{"compound": "rubidium lead oxide (Rb2PbO3)", "space_group": "Pnma", "system": "(100) face, 9.1 Å film", "method": "r²SCAN", "surface formation energy [J m-2]": 1.05}
{"compound": "Ba4TeI4", "space_group": "C2/m", "system": "(001) surface, 10.3 Å film", "method": "HSE", "remark": "doubtful: this k-mesh is coarse for a metal", "work function [eV]": 2.37}
{"compound": "Fe-Pt-Ni compound FePt2Ni", "space_group": "I-4m2", "system": "(100) face, 9.3 Å film", "method": "HISS", "electronic DOS in a window of about ±0.2 eV centered on the Fermi energy [states/eV per atom]": 0.281, "spin polarisation of the electronic states near the Fermi level [%]": -12.46, "max. atomic spin moment m_s [μB]": 3.655}
{"compound": "scandium indium gallium oxide (Sc2InGaO6)", "space_group": "R-3", "method": "GGA-PBEsol", "remark": "doubtful", "hole eff. mass (directional harmonic avg.) [m_0]": 2.582}
{"compound": "GeS2", "space_group": "P21/c", "method": "PET-MAD-S 1.6+D3(BJ) (machine-learned potential)", "volume [Å³ per atom]": 24.5, "experimental value": "GeS2 (I-42d): volume 22.88 Å³/atom (diffraction)"}
{"compound": "ZnAlPS", "space_group": "R3m", "method": "r2SCAN+D3(BJ)-ATM", "hole eff. mass (directional harmonic avg.) [m_0]": 0.389}
{"compound": "Co-Pd compound Co2Pd", "space_group": "P-62m", "system": "(10-10) face, 15.5 Å film", "method": "HSE", "remark": "doubtful: it includes the strain energy of another functional's geometry", "surface formation energy [J m-2]": 1.14}
{"compound": "Sc-Zr-Pt-Pd compound ScZrPtPd", "space_group": "F-43m", "system": "(110) face, 4.6 Å film", "method": "r²SCAN", "surface formation energy [J m-2]": 1.29}